Crystal	Space group	System	Functional	Remark	Result	experimental value
InSb3S3Te3	Pm, #6	lattice fixed to that of BiSb3S3Te3	r2SCAN0	-	computed Eg^dir 1.499 eV	-
In3AsSb2	Cm	+0.8% uniaxial strain along [010]	GGA-PBEsol	-	computed Eg 0.00 eV	-
BiAlO3	R3m, #160	-	vdW-DF3-opt2	-	volume per atom 11.3 Å³ per atom	-
BaCa2Sn4	Immm, #71	-	r²SCAN	-	B0 37 GPa	-
MgCdZn2O4	Pmm2, #25	-	MACE-MPA-0 (machine-learned potential)	-	B0 108 GPa	-
Cu2MgGeTe4	I-4, #82	-	LDA	doubtful: it includes the strain energy of another functional's geometry	enthalpy of formation -0.12 eV per atom	-
hafnium mononitride	P63/mmc, #194	uniaxial [0001] strain of -1.5%	HISS	-	volume per atom 11.4 Å³ per atom	unstrained HfN (Fm-3m): volume 11.53 Å³/atom (diffraction)
HfTiSiGe	P21/m	+2.4% biaxial strain in the (001) plane	LDA	-	electronic density of states near the Fermi level (within about 0.2 eV) 0.396 states/eV per atom	-
PdPbI6	R-3m, #166	+0.75% equibiaxial strain in (0001)	r2SCAN-L	doubtful: the average over energy may be far from the value at the Fermi level itself, and can even change the other way	electronic density of states near the Fermi level (within about 0.2 eV) 0.504 states/eV per atom	-
SiGe5O12	Cm, #8	under 3 GPa pressure	r²SCAN	-	distance from oxygen to the furthest atom in its first coordination sphere 1.764 Å; relative volume change -7.280 %	-
GaNbCN	P-6m2, #187	-	TPSS	-	electronic density of states near the Fermi level (within about 0.2 eV) 0.555 states/eV per atom	-
Bi2LaAlO6	R3, #146	-	GGA-PBEsol	-	E_onset (α = 10 μm⁻¹) 2.967 eV; optical reflectivity at a wavelength of 589 nm 22.12 %; optical constant n at 589 nm 2.776; extinction coefficient k at 589 nm 0.000; optical constant n at 193 nm 1.948; extinction coefficient k at 193 nm 1.596	-